Computed values

At the HSE06 hybrid DFT level, HfNb2RuN4 [P3m1] shows a formation energy from the elements of -0.7 eV/atom. According to r2SCAN meta-GGA, orthorhombic ZnPt2Rh [#65] (-4.5% (001) biaxial strain) has a unit cell dimension a of 5.267 angstrom, a unit cell dimension b of 7.253 angstrom, a length of lattice vector c of 2.906 angstrom, a crystal density of 16.71 g/cm3, an avg. NN distance rNN of 2.634 angstrom and a shortest bond length from Zn to its first coordination sphere of 2.634 angstrom. According to DFT (PBEsol), rhombohedral TiIn2ZnO6 [#146] (uniaxial strain ε = -3% along [0001]) has a volume per atom of 11 Å³/atom. At the r2SCAN meta-GGA level, tetragonal Hf4Si2AsPTe4 [#121] (remark: doubtful: it includes the strain energy of another functional's geometry) shows a formation energy from the elements of -0.9 eV/atom. According to DFT (PBEsol), trigonal Y3PTe2 [#164] has an elastic constant C33 of 103.0 GPa, an elastic constant C44 of 60.50 GPa, an unscreened plasma energy averaged over polarisation directions of 3.957 eV, an in-plane Drude plasma frequency of 4.097 eV, a Drude plasma energy ħω_p along the c axis of 3.662 eV and a ⟨ρλ⟩ (orientational average) of 19.76 10⁻¹⁶ Ω m². According to r2SCAN meta-GGA, V3Mo [Fm-3m] has a unit cell dimension a of 6.050 angstrom, a crystal density of 7.460 g/cm3 and an avg. NN distance rNN of 2.620 angstrom. At the SCAN level, hexagonal CuTi6Te2 [#189] shows a calculated bandgap energy of 0.0 eV. At the HSE12s level, trigonal In2Cu2Co [#156] (under 4 GPa pressure) (remark: doubtful: the cell isn't fully relaxed) shows a density of states within about 0.2 eV of the Fermi energy of 0.229 states/eV per atom, a spin polarization P close to the Fermi level of -10.31 % and a maximum local spin moment of 2.037 μ_B. At the TM level, monoclinic HfZnLaAs3 [#11] (remark: doubtful: it includes the strain energy of another functional's geometry) shows a formation energy from the elements of -1.0 eV/atom. At the r2SCAN meta-GGA level, orthorhombic Ga4PAs2Bi [#38] (remark: without LO-TO splitting) shows a top zone-centre optical mode of 326 cm-1. According to r2SCAN+SOC, monoclinic Nb4CN3 [#6] has a volume per atom of 12 Å³/atom. At the DFT (PBEsol) level, tetragonal ZnMgLi2As2 [#115] (superlattice period 1 + 1) shows a volume per atom of 18 Å³/atom. At the HSE06 hybrid DFT level, hexagonal ZnS (under 4 GPa pressure) shows a calculated Eg^dir of 3.533 eV. Experiment gives ZnS (2H, P63mc) at ambient pressure a band gap of 3.91 eV (2 K, gap at Gamma). At the HSE06 hybrid DFT level, monoclinic InAg8Au2Sb [#12] (under 5 GPa pressure) (remark: doubtful) shows a density of states within about 0.4 eV of the Fermi energy of 0.203 states/eV per atom. At the r2SCAN meta-GGA level, cubic SnNiSc [#216] (remark: without LO-TO splitting) shows a top zone-centre optical mode of 228 cm-1. At the r2SCAN meta-GGA level, orthorhombic AgNi5 [#65] shows a formation energy from the elements of 0.2 eV/atom. At the rVV10 level, rhombohedral Bi2Se3 [#166] (uniaxial strain ε = -1.5% along [0001]) shows a volume per atom of 30 Å³/atom. In the lab, unstrained Bi2Se3 (R-3m) shows a volume of 28.38 Å³/atom (diffraction). At the r2SCAN meta-GGA level, rhombohedral MgCd3S2Te2 [#160] (remark: doubtful) shows a mean κ_lat (T = 300 K) of 3.820 W/mK and a directionally averaged lattice thermal conductivity at room temperature without isotope scattering of 3.887 W/mK. At the DD-RSH-CAM level, zinc-blende AlN shows a calculated bandgap energy of 5.5 eV. In experiments on it, the band gap is 5.34 eV (zinc blende, indirect). According to HSE06 hybrid DFT, ZrPd3 [I4/mmm] has a formation energy from the elements of -1.0 eV/atom. As measured, ZrPd3 (P63/mmc) has a formation enthalpy of -337.6 kJ/mol (powder, direct synthesis calorimetry). At the HSE06 hybrid DFT level, monoclinic ZrCu2RbKTe4 [#3] shows a calculated Eg^dir of 2.095 eV. At the DFT (PBEsol) level, monoclinic GaAlCdSe2Te2 [#5] shows an aggregate shear-wave velocity VS of 1.886 km/s and a Debye temperature from elastic constants of 204.6 K. According to HSE06 hybrid DFT, rhombohedral Hf2CSe [#166] has a density of states within about 0.2 eV of the Fermi energy of 0.269 states/eV per atom and an average electron speed at the Fermi level of 3.666 10⁵ m/s. At the HSE06 hybrid DFT level, tetragonal MgNaCsSe2 [#119] shows a volume per atom of 31 Å³/atom. According to r2SCAN meta-GGA, NaAgFeBr4 [P2/m] has a formation energy from the elements of -1.0 eV/atom. According to DFT (PBEsol), Hf4GaPb [I422] has a density of states within about 0.2 eV of the Fermi energy of 0.604 states/eV per atom, a Hill shear modulus of 68.38 GPa, an aggregate Young's modulus Y (VRH) of 172.9 GPa, an elastic constant C11 of 193.4 GPa, an elastic constant C12 of 85.65 GPa and an elastic constant C13 of 78.28 GPa. According to SevenNet-l3i5 (machine-learned potential), SrCu2Zn [R-3m] has a Hill shear modulus of 18.49 GPa, an aggregate Young's modulus Y (VRH) of 48.77 GPa, an elastic constant C11 of 107.8 GPa, an elastic constant C12 of 53.62 GPa, an elastic constant C13 of 17.37 GPa and an elastic constant C33 of 53.33 GPa. According to DFT (PBEsol), scheelite-type VLuO4 [#88] (-1.2% (110) biaxial strain) has a volume per atom of 11 Å³/atom. In experiments on unstrained VLuO4 (I41/amd), the volume is 12.80 Å³/atom (298 K, diffraction). According to PBE0, tetragonal ordered LiCl0.5I0.5 [#122] (-3% (001) biaxial strain) has a calculated bandgap energy of 6.3 eV. According to rev-vdW-DF2, SnSTe [C2/m] (-1.6% biaxial strain in the (100) plane) has a lowest Γ-point phonon frequency excluding acoustic modes (imaginary reported as negative) of 51.21 cm-1. At the RPA@r2SCAN level, tetragonal Ni4Ti [#87] shows a formation energy from the elements of -0.2 eV/atom. At the DFT (PBEsol) level, tetragonal VNbF6 [#139] shows a density of states within about 0.4 eV of the Fermi energy of 0.521 states/eV per atom and a maximum local spin moment of 1.983 μ_B.